Computed values

According to DFT-PBE, TaGe in F-43m has a density of states within about 0.2 eV of the Fermi level of 0.856 states/eV per atom and a mean Fermi velocity of 3.649 10⁵ m/s.
According to DFT-PBE, NbN in P63mc has a density of states within about 0.2 eV of the Fermi level of 0.296 states/eV per atom, a mean Fermi velocity of 3.203 10⁵ m/s, a Drude plasma energy (mean over directions) of 2.633 eV, a Drude plasma energy (in the basal plane) of 2.464 eV, a Drude plasma energy (along c) of 2.941 eV and a resistivity times mean free path, ρλ (mean over directions) of 27.17 10⁻¹⁶ Ω m². As measured, NbN (Fm-3m) has a plasma energy of 10.6 eV (film, ellipsometry) and a plasma energy of 9.15 eV (film, Drude-Lorentz fit to a published dielectric function).